Experimentally, unstrained Na6Sn2S7 (C2/c) has a volume of 24.72 Å³/atom (diffraction). With PBE, we obtain for Na6Sn2S7 in C2/c, No. 15 (-2.25% biaxial strain in the (100) plane) an average volume per atom of 25.5 Å³/atom.